Simulation summary

| formula | space group | case | functional | remark | computed band gap [eV] | measured |
|---|---|---|---|---|---|---|
| SnGeSi4 | P-3m1 | - | HSE06 hybrid DFT | doubtful | 0.29 | - |
| Sr2Zn4Ga3Sn | P-4m2 | +2.4% biaxial strain in the (110) plane | optPBE-vdW | - | 0.00 | - |
| In3Al3P5Sb | P3m1 | +3% isotropic strain within the (10-10) plane | HSE06 hybrid DFT | - | 0.00 | - |
| SrPbSCl2 | P2/m | with the lattice vectors of SrCaSCl2 | HSE06 hybrid DFT | - | 3.05 | - |
| MnFeCo2Pb2 | Pmc2_1 | with the lattice vectors of MnFeCo2Ge2 | DFT (PBEsol) | - | 0.00 | - |
| chalcopyrite CdSnAs2 | - | +1.5% isotropic strain within the (110) plane | HSE06 hybrid DFT | - | 0.19 | unstrained CdSnAs2 (I-42d): band gap 0.26 eV |
| C7H5As | Pc | - | DFT-LDA | - | 2.52 | - |
| Rb2KRuF6 | Fm-3m | - | MN15-L | - | 0.00 | - |
| Y3InS6 | Cmc2_1 | -2.25% uniaxial deformation along [100] | HSE06 hybrid DFT | - | 2.89 | - |
| Au2InSn | Pmmn | starting from the Pmmn structure | optB88-vdW | - | 0.00 | - |
| LaCrCl2F4 | I4/mmm | (110)-layered antiferromagnetic order | PBEsol+U | - | 2.13 | - |
| Zn3S2Te | P63mc | - | HSE06 hybrid DFT | - | 1.31 | - |
| C3H6N8 | P-1 | at 2 GPa | DSH | - | 6.77 | - |
| MgHg2ZnTe4 | Pmm2 | -3% uniaxial strain along [001], other dimensions held | B3LYP | - | 1.53 | - |
| La2CdPtO6 | R-3 | +2.4% uniaxial deformation along [1-100] | B3LYP | - | 3.74 | - |
| Ba2Zn2Se3S | Pm | - | r2SCAN meta-GGA | - | 2.45 | - |
| Ba2CoOsO6 | Fm-3m | - | DFT (PBEsol) | not the ground state | 0.00 | - |
| FeSbO4 | I4_1md | +1.2% isotropic strain within the (001) plane | HSE06 hybrid DFT | - | 2.86 | - |
| C6H2F4 | P2_1/c | - | HSE06+D3(BJ) | - | 4.93 | - |
| ordered Ba0.75Ca0.25S | Pmma | - | evGW@r2SCAN | - | 3.88 | - |
| HfV2N3 | P2_1/m | - | rev-vdW-DF2 | - | 0.00 | - |
| MgZnHg4S2Se4 | Cm | - | HSE06 hybrid DFT | - | 1.02 | - |
| AgHF2 | P6_3/mmc | ε_biax = +2.4% in the (0001) plane, all other strains zero | HISS | - | 4.75 | - |
| C30H36Br2N2O4 | P-1 | - | HSE06+D3 | - | 2.68 | - |